Formula  Symmetry  Case  Method  Remark  Result  experiment
orthorhombic MgCdZn₃Se₅(100) surface  Imm2  8.2 Å thick  DFT (r2SCAN)  -  nearest-neighbor distance averaged over all atoms 2.446 Å; film thickness measured between the outermost atomic centers 6.652 Å; minimum distance between any two atoms 2.402 Å  -
RbLi4La  P6/mmm  (11-20) surface, 7.8 Å film  DFT (PBEsol)  -  nearest-neighbor distance averaged over all atoms 3.189 Å; film thickness measured between the outermost atomic centers 6.167 Å; minimum distance between any two atoms 2.898 Å  -
hexagonal Ti₄SiPd(112̄0) surface  P6̄m2  6.7 Å thick  PET-MAD-S 1.6 (machine-learned potential)  -  surface energy 1.9 J/m2  -
orthorhombic Pb₂ZrTiO₆  Pmm2  neutral oxygen-site vacancy (next to 2 Zr), periodic cell with 30 atoms  DFT (PBEsol)  -  average nearest-neighbor outward relaxation at the defect site 0.024 Å; maximum host-atom displacement 0.156 Å  -
monoclinic HfSnS₄  C2/m  sheet, N = 2 layers  PBE+D3(BJ)  -  calculated VBM–CBM gap 0.3 eV  -
orthorhombic K₂FCl  Pma2  -  DFT (PBE)  -  E_f -2.3 eV/atom  -
orthorhombic In₂Ga₂AlAs₅(100) surface  Imm2  8.2 Å thick  DFT (PBE)  -  calculated VBM–CBM gap 1.0 eV  -
orthorhombic Ta₅Si₃  Fmmm  -  DFT (r2SCAN)  -  DOS near E_F (about ±0.4 eV) 0.344 states/eV per atom  -
rutile GeO2  P42/mnm  (001) surface, 7.2 Å film  DFT (PBEsol)  -  calculated VBM–CBM gap 0.5 eV  bulk GeO2 (rutile, P42/mnm): band gap 4.6 eV (single crystal, spectroscopic ellipsometry)
Sb  -  (0001) film, about 15 Å thick  DFT (PBEsol)  -  vacuum work function 4.3 eV  -
CrSb2  Pnnm  (010) surface, 10.3 Å film  DFT (r2SCAN)  not the ground state  magnetization M 1.1 Bohr magnetons per atom  -
Au₃CuIn₂  -  (110) film, thickness ~8 Å, Al replacing the outermost In atoms  r2SCAN+SOC  doubtful  DOS near E_F (about ±0.2 eV) 0.329 states/eV per atom  -
rhombohedral AlAg  R3̄m  -  DFT (PBE)  -  cell length a 2.960 Å; lattice parameter c 13.40 Å; ρ 6.603 g/cc; nearest-neighbor distance averaged over all atoms 2.813 Å; mean interatomic distance between silver and its 12 nearest neighbouring atoms 2.887 Å  -
tetragonal SiAl₇  P4/mmm  tin substituting for silicon, 1 of 8 replaced  DFT (r2SCAN)  -  energy of substitution 0.6 eV  -
h-GaTe  -  sheet, N = 2 layers  rev-vdW-DF2  -  ionisation energy 5.1 eV  GaTe (C2/m): ionisation energy 4.95 eV
monoclinic RuNiGe₂  P2₁  -  r2SCAN+rVV10  -  volume per atom 13 A^3/atom  -
trigonal IrPd₃(101̄0) surface  P3̄m1  7.0 Å thick  rVV10  -  calculated VBM–CBM gap 0.0 eV  -
orthorhombic Al₂CO(100) surface  Ima2  7.9 Å thick  DFT-LDA  -  electron affinity χ 4.9 eV  -
orthorhombic ThPd  Pnma  -  DFT (PBEsol)  -  bulk elastic modulus 112 GPa  -
NiPSe₂S  -  sheet  DFT (PBE)  not the ground state  vacuum work function 5.0 eV  -
rhombohedral Hf₂ZrCN  R3m  boron substituting for carbon, with 25% boron  r2SCAN+rVV10  -  DOS near E_F (about ±0.4 eV) 0.481 states/eV per atom  -
rhombohedral PtAgCu₃  R3m  -  AM05  doubtful: it includes the strain energy of another functional's geometry  E_f 0.1 eV/atom  -
K2MgZnF6  Fm-3m  -  DFT-LDA  -  ΔH_mix relative to KMgF₃ (Pm3̄m) and KZnF₃ (Pm3̄m) 6.704 meV/atom  -
trigonal SnPb₂SeTe₂(112̄0) surface  P3̄m1  8.9 Å thick  DFT (r2SCAN)  -  surface energy 0.3 J/m2  -
trigonal In₃P₂Sb(112̄0) surface  P3m1  6.6 Å thick  DFT-LDA  -  electron affinity χ 4.7 eV  -
Mg2SSe  R3m  (11-20) surface, 18.2 Å film  PET-OMAD-S (machine-learned potential)  -  surface energy 0.5 J/m2  -
fcc In(001) surface  -  11.7 Å thick  DFT (PBE)  doubtful: it includes the strain energy of another functional's geometry  surface energy 0.3 J/m2  In (I4/mmm): mean surface energy 0.63 J/m² (generally measured just below melting point)
ilmenite-type NaNbO3  R-3  (10-11) surface, 13.3 Å film  DFT (PBEsol)  -  electron affinity χ 2.7 eV  -
cubic Cu(110) surface  Fm3̄m  5.0 Å thick  MACE-MPA-0 (machine-learned potential)  -  surface energy 1.5 J/m2  Cu (Fm-3m): mean surface energy 1.72 J/m² (solid at melting point)
T2-MgAl₂C₂  P3̄m1  phosphorus substituting for carbon, with 8.33% phosphorus  DFT (PBEsol)  -  cell length a 3.418 Å; lattice parameter c 5.879 Å; average of the 4 shortest interatomic distances from the doping site 2.362 Å; ΔV/V (per-atom volumes) 4.456 %  -
AgCuAl3  P3m1  Li substituting for Ag, 1 in 6  DFT (PBEsol)  -  DOS near E_F (about ±0.4 eV) 0.304 states/eV per atom  -
rhombohedral Zn₂SSe  R3m  neutral zinc-site vacancy (next to 1 S and 3 Se), 28-site supercell, all Δμ = 0 relative to the elemental phases  PET-OMat-S (machine-learned potential)  -  formation energy 3.3 eV  -